Simulation summary

- TaGa2 (space group P6/mmm): PET-OMAD-S (machine-learned potential) elastic stiffness coefficient c11 141.8 GPa, elastic stiffness coefficient c12 163.3 GPa, elastic stiffness coefficient c13 99.54 GPa, elastic stiffness coefficient c33 254.0 GPa, elastic stiffness coefficient c44 53.99 GPa
- BaMg4 (space group I4/mmm): r²SCAN formation energy 0.03 eV/atom
- Ti2Sn (space group P6_3/mmc): PET-OMAD-S (machine-learned potential) Hill shear modulus 53.60 GPa, isotropic Young's modulus in the Voigt–Reuss–Hill (VRH) scheme 139.0 GPa, elastic stiffness coefficient c11 198.1 GPa, elastic stiffness coefficient c12 120.2 GPa, elastic stiffness coefficient c13 28.42 GPa, elastic stiffness coefficient c33 273.6 GPa
- ordered In0.5Ga0.5N (space group P-4m2), (110)-plane biaxial strain: -2%: GFN1-xTB (tight binding) mean atomic volume 14.6 A^3/atom
- ordered Mg0.75Zn0.25O (space group Pm-3m): GGA-PBEsol (remark: doubtful) harmonic mean of the directional hole effective masses 0.939 m_e
- CdI2-type palladium ditelluride: GGA-PBE density of states N(E) averaged over approximately EF ± 0.2 eV 0.500 states/eV per atom, average vF 6.216 10⁵ m/s
- K2CdCl4 (space group I4/mmm): GGA-PBEsol Hill shear modulus 9.09 GPa, isotropic Young's modulus in the Voigt–Reuss–Hill (VRH) scheme 24.15 GPa, elastic stiffness coefficient c11 45.30 GPa, elastic stiffness coefficient c12 9.02 GPa, elastic stiffness coefficient c13 14.77 GPa
- GaAlO3 (space group R3m), (0001)-plane biaxial strain: -0.5%: PBE+D3(BJ) Hill shear modulus 47.80 GPa, isotropic Young's modulus in the Voigt–Reuss–Hill (VRH) scheme 124.8 GPa, elastic stiffness coefficient c11 290.2 GPa, elastic stiffness coefficient c12 158.6 GPa, elastic stiffness coefficient c13 71.04 GPa
- magnesium germanium nitride (space group I-42d): LDA static relative permittivity 9.0
- rhombohedral sodium azide, uniaxially strained by +2% along [0001]: GGA-PBEsol harmonic mean of the directional hole effective masses 2.259 m_e, strain energy 1.417 meV/atom, uniaxial stress σ (positive in tension) 1.595 GPa
- carbon (space group Fd-3m), (001)-plane biaxial strain: -0.8%: GGA-PBEsol lowest ω_opt(Γ) (< 0 if imaginary) 1320 cm⁻¹, average lattice thermal conductivity at 300 K 2525 W/m·K, lattice contribution to the thermal conductivity normal to the c axis at 300 K 2512 W/m·K, lattice thermal conductivity parallel to c (300 K) 2551 W/m·K, lattice thermal conductivity (κxx + κyy + κzz)/3 at 300 K with one isotope per element 3462 W/m·K [lab value: unstrained C (diamond, Fd-3m): thermal conductivity = 2000 W/(m K), thermal conductivity = 2000 W/(m K) (type I)]
- Ti2YN (space group P6_3/mmc): GGA-PBEsol lowest ω_opt(Γ) (< 0 if imaginary) -47.50 cm⁻¹
- omega-phase titanium: r²SCAN resistivity ρ at 300 K 56.9 μΩ-cm [lab value: Ti (P63/mmc): resistivity = 42 μΩ cm (293 K, handbook value)]
- Ti3AlC (space group Pm-3m), (001)-plane biaxial strain: -1.5%: GGA-PBEsol mean atomic volume 13.9 A^3/atom
- NiCuAl2 (space group P4/mmm): GGA-PBEsol bulk resistivity × MFP, directional mean 10.10 10⁻¹⁶ Ω m², basal-plane ρλ 9.945 10⁻¹⁶ Ω m², ρλ along the c-axis 10.41 10⁻¹⁶ Ω m², ν_VRH 0.311, longitudinal acoustic velocity (polycrystalline average) 6.373 km s⁻¹, S-wave velocity of the polycrystalline material 3.337 km s⁻¹
- HfVMoC2 (space group R3m): GGA-PBE (remark: doubtful: it includes the strain energy of another functional's geometry) formation energy -0.49 eV/atom